Compound; Space group; Method; Bulk modulus [GPa]; experiment
terbium phosphate (TbPO₄); I4₁/amd; vdW-DF3-opt2, under hydrostatic pressure; 147; -
perovskite potassium nickel trifluoride; -; revTPSS; 82; bulk modulus 83.41 GPa (perovskite, 298 K, isothermal, ultrasonic pulse)
spodumene (LiAlSi₂O₆); -; revPBE+D3; 139; bulk modulus 117 GPa (spodumene, Reuss average from single-crystal elastic constants)
B1 tantalum carbide; -; r2SCAN0; 363; bulk modulus 330 GPa
calcium metagermanate perovskite; Pnma; revTPSS; 185; bulk modulus 198 GPa (perovskite, isotropic aggregate)
beta-gallium(II) sulfide; -; revPBE+D3, Reuss's bound, as under hydrostatic pressure; 38; bulk modulus 37 GPa
BiCuOSe; P4/nmm; HSE06; 86; bulk modulus 83 GPa (powder, synchrotron XRD in diamond anvil cell)
Bi₂Ge₃O₉; P6₃/m; BLYP; 31; -
perovskite potassium zinc fluoride; Pm3̄m; BLYP; 66; bulk modulus 80 GPa (adiabatic)
forsterite (magnesium orthosilicate); -; RPBE; 109; bulk modulus 129 GPa (olivine, adiabatic)
alpha-bismuth triborate; C2; HSE06+D3; 55; bulk modulus 38 GPa (high-pressure powder XRD)
diaspore (aluminum oxyhydroxide); -; PET-MAD, Reuss's bound at 300 K, on a structure that the potential relaxed and DFT didn't; 141; bulk modulus 145.3 GPa (ultrasonics by Haussühl)